Computed values

pyrochlore La2Sn2O7, strained +0.75% in shear between [001] and [110] / DFT-r2SCAN / calculated min. direct gap 3.521 eV; vs measured: unstrained La2Sn2O7 (cubic, Fd-3m): optical gap = 3.93 eV (hydrothermal powder, 13 nm crystallites, from absorption edge, UV-vis diffuse reflectance)
Na2AuBi3ZrS8 (space group C2/m) / DFT-HSE06 / calculated min. direct gap 1.687 eV
perovskite YGaO3 / SCAN0 / calculated min. direct gap 6.918 eV
BaSiSb2O8 (space group C2/m) / DFT-HSE06 / calculated min. direct gap 3.981 eV
LiAs3O8 (space group C2/m), -3% biaxial strain in the (001) plane / GW (G0W0 from HSE06) / calculated min. direct gap 5.114 eV
C26H16O2 (space group No. 14), under an applied pressure of 1.5 GPa / HSE06+D3 / calculated min. direct gap 2.482 eV
In5GaSe6 (space group Cm), -1% biaxial strain in the (001) plane / r2SCAN+D3(BJ) / calculated min. direct gap 1.051 eV
YNbIr2Sb2 (space group No. 31) / r2SCAN0 / calculated min. direct gap 2.617 eV
Mg2PbZnSe4 (space group No. 6) / DFT-r2SCAN / calculated min. direct gap 2.022 eV
Pb2Mg6Se7S (space group No. 8) / MS0 / calculated min. direct gap 2.107 eV
MgZrIrAl (space group No. 216) / DFT-PBEsol / calculated min. direct gap 1.439 eV
GeH2I2 (space group No. 12) / r2SCANh+SOC / calculated min. direct gap 3.074 eV
C4H5N3O2 (space group No. 1), +2% [010] uniaxial strain / rVV10 / calculated min. direct gap 2.048 eV
Cd4MgSTe4 (space group No. 160) / r2SCAN+SOC / calculated min. direct gap 0.598 eV
CsScSe2 (space group No. 71), under an applied pressure of 8 GPa / DFT-HSE06 / calculated min. direct gap 2.086 eV / median energy of optical transitions 6.594 eV
Bi4As2Se3 (space group No. 164), -0.75% [1-100] uniaxial strain / rev-vdW-DF2 (remark: doubtful: the gap is so narrow that the bands may be crossed or inverted) / calculated min. direct gap 0.092 eV
stannite Cu2CdGeSe4 (space group No. 121) / DFT-HSE06 / calculated min. direct gap 0.955 eV; vs measured: band gap = 1.29 eV (α, stannite type)
PdGeS2Se (space group C2/m), +1.5% biaxial strain in the (010) plane / revTPSS / calculated min. direct gap 1.442 eV
Be2Mg3Se2Te3 (space group No. 160), (0001) plane strained biaxially by +2%, remaining dimensions unchanged / SCAN+rVV10 / calculated min. direct gap 1.884 eV
SiP2O6F2 (space group No. 147), (0001) plane strained biaxially by +1.5%, remaining dimensions unchanged / PBE0 / calculated min. direct gap 9.369 eV
Ag2BiPO6 (space group No. 12) / DFT-r2SCAN / calculated min. direct gap 0.442 eV
GeSe2 (space group No. 15), keeping the SiSe2 lattice / DFT-HSE06 / calculated min. direct gap 1.111 eV; vs measured: unstrained GeSe2 (P21/c): band gap = 2.5 eV (crystalline)
C10H4Br2N4S4 (space group No. 14), under an applied pressure of 3 GPa / r2SCAN+D4 / calculated min. direct gap 1.351 eV
WCrO6, isolated sheet, keeping the WMoO6 lattice / DFT-PBEsol / calculated min. direct gap 1.134 eV
C4H5N2O3P (space group No. 14), under an applied pressure of 1 GPa / AK13 / calculated min. direct gap 2.658 eV
K3Li2Nb5O15 (space group No. 127), ε_biax = -1.5% in the (110) plane / DFT-HSE06 / calculated min. direct gap 3.612 eV / hole effective mass (harmonic mean over directions) 1.904 m_e / E(ε) − E(0) 7.341 meV/atom / mean in-plane stress σ∥ (positive = tensile) -6.356 GPa; vs measured: unstrained K3Li2Nb5O15 (P4bm): band gap = 3.2 eV (298 K)
MgCdSSe (space group No. 160), keeping the MgZnSSe lattice / DFT-HSE06 / calculated min. direct gap 2.443 eV / hole effective mass (harmonic mean over directions) 0.463 m_e
Ca2HfSe4 (space group No. 139) / DFT-HSE06 / calculated min. direct gap 1.007 eV
RbCaSbBr6 (space group No. 149) / DFT-HSE06 / calculated min. direct gap 3.889 eV / Voigt–Reuss–Hill shear modulus 4.38 GPa / polycrystalline Young's modulus (Hill) 11.59 GPa / elastic tensor component C11 22.40 GPa / elastic tensor component C12 12.40 GPa / elastic tensor component C13 7.33 GPa
Mg2Hg2S3Se (space group No. 160) / rSCAN / calculated min. direct gap 0.631 eV
LaScO3 (space group P2/c), on the lattice of LaLuO3 / DFT-HSE06 / calculated min. direct gap 5.042 eV; vs measured: unstrained LaScO3 (Pnma): band gap = 6.0 eV (onset of optical conductivity)
PN2Cl5 (space group P1) / DD-RSH-CAM / calculated min. direct gap 6.747 eV